Calculated properties

GGA-PBEsol run on Sc2TiNbGe2 (P-4m2, no. 115) finished: N(E) within ~0.2 eV of E_F = 0.880 states/eV per atom
optPBE-vdW run on MnZn2WO6 (P1), spins up-up-down finished: net magnetization = 0.17 μB per atom
rev-vdW-DF2 run on InMnI3 (C2/m, no. 12) finished: formation energy = -0.64 eV/atom
r²SCAN run on ordered HgS0.5Te0.5 (Pmc21, no. 26) finished: calculated E_g = 0.00 eV
HSE12s run on BaSeF6 (C2) finished: absorption edge at α = 10 μm⁻¹ = 5.950 eV, spectral reflectance at 589 nm = 7.096 %, index of refraction at 589 nm = 1.726, absorption index k at 589 nm = 0.000, index of refraction at 193 nm = 1.938, absorption index k at 193 nm = 1.018
GGA-PBEsol run on cubic perovskite cesium manganese trichloride, -1.5% isotropic strain within the (001) plane finished: volume = 24.6 Å³ per atom; vs experiment: unstrained CsMnCl3 (R3m): volume 28.11 Å³/atom (diffraction)
SOGGA run on LaPdAs (P-6m2, no. 187) finished: bulk modulus = 106 GPa
MACE-MPA-0+D3(BJ) (machine-learned potential) run on ordered Mg0.5Cd0.5S0.75Te0.25 (R3m, no. 160) finished: formation energy = -0.88 eV/atom
vdW-DF-C09 run on SnI3Br (Pmn21) (remark: doubtful: it includes the strain energy of another functional's geometry) finished: formation energy = -0.79 eV/atom
HSE run on Sn2GeS6 (P-3m1, no. 164), lattice fixed to that of Sn2GeSe6 finished: calculated E_g = 1.46 eV
vdW-DF2 run on Y3BiO6 (R-3, no. 148) (remark: doubtful) finished: orientationally averaged effective hole mass (harmonic average) = 1.844 m_0
LAK run on Li9NTe3 (Pm-3m, no. 221) finished: orientationally averaged effective hole mass (harmonic average) = 0.606 m_0, median energy of optical transitions = 5.938 eV
GGA-PBEsol run on Au3Ga (Immm) finished: spectral reflectance at 589 nm = 70.54 %, index of refraction at 589 nm = 2.162, absorption index k at 589 nm = 4.400, index of refraction at 193 nm = 1.306, absorption index k at 193 nm = 1.851
r²SCAN run on TaRuNiPt (Pmmm, no. 47) finished: formation energy = -0.49 eV/atom
LDA run on ordered ZnSe0.5S0.5 (P-4m2, no. 115) finished: m_e* = 0.13 m_0
LDA run on Ca2MnSbO6 (C2/m) (remark: not the ground state) finished: calculated E_g = 0.46 eV